w-BN (P63mc, No. 186), biaxially strained by +1% in the (0001) plane by DFT-PBE -> a-axis lattice constant 2.578 Å, lattice parameter c 4.216 Å, density 3.397 g/cm^3, average nearest-neighbor distance 1.579 Å, shortest bond length from N to its first coordination sphere 1.579 Å, distance from nitrogen to the furthest atom in its first coordination sphere 1.580 Å [experimental value: unstrained BN (wurtzite (B4), P63mc): a = 2.55, c = 4.215 Å (X-ray powder diffraction); unstrained BN (wurtzite, P63mc): density = 3.49 g/cm³ (calculated from X-ray data)]
intermetallic FeMn2 (P-3m1, No. 164) by MS2 (remark: doubtful) -> calculated VBM–CBM gap 0.0 eV
ordered In0.5Ga0.5P0.5Sb0.5 (P3m1, No. 156), (0001) plane strained biaxially by +2.4%, remaining dimensions unchanged by MACE-MPA-0+D3(BJ) (machine-learned potential) -> frequency of the lowest Γ-point optical mode (negative values denote imaginary frequencies) 50.87 cm⁻¹
cadmium fluoride CdF2 (P42/mnm, No. 136), biaxially strained by +1.2% in the (001) plane by PBE0@PBE -> calculated direct gap Eg,dir 5.658 eV [experimental value: unstrained CdF2 (Fm-3m): smallest direct gap = 8.4 eV]
intermetallic FeNi2ZnAl2 (Pm, No. 6) by PET-OMat-S (machine-learned potential) (remark: without LO-TO splitting) -> maximum zone-center phonon frequency (no LO-TO splitting) 360 cm⁻¹
Pb2SbBr (P3m1, No. 156) by DFT-r2SCAN -> V/N 38 Å3/atom
cubic HfO2 (Fm-3m, No. 225) by DFT-r2SCAN -> frequency of the lowest Γ-point optical mode (negative values denote imaginary frequencies) 238.2 cm⁻¹, average ε∞ 4.912, n∞ (orientational average) 2.216, Δn (ne − no) 0.000 [experimental value: HfO2 (phase not stated): electronic permittivity = 4 (refractive index squared), refractive index = 1.95 (infrared)]
manganese iron titanium oxide MnFeTi2O6 (R3, No. 146), P = 4.5 GPa by DFT-r2SCAN -> largest atomic spin magnetic moment 3.952 μ_B
intermetallic NiAgIn (P3m1, No. 156), under uniaxial strain of +1% in the [1-100] direction by DFT-PBEsol -> mean strain normal to the load axis -0.455 %
Sr2RuNbO6 (C2/m), -1% uniaxial strain along [010] by DFT-PBEsol -> magnetic moment per atom 0.1 μB per atom
europium zirconium carbide EuZrC4 (C2/m, No. 12) by DFT-PBEsol -> V/N 13 Å3/atom
intermetallic Pt3Cu4Al5 (Cmm2, No. 35), keeping the Co3Cu4Al5 lattice by DFT-PBEsol -> average nearest-neighbor distance 2.398 Å, d_avg (Pt site to first-shell neighbours) 2.475 Å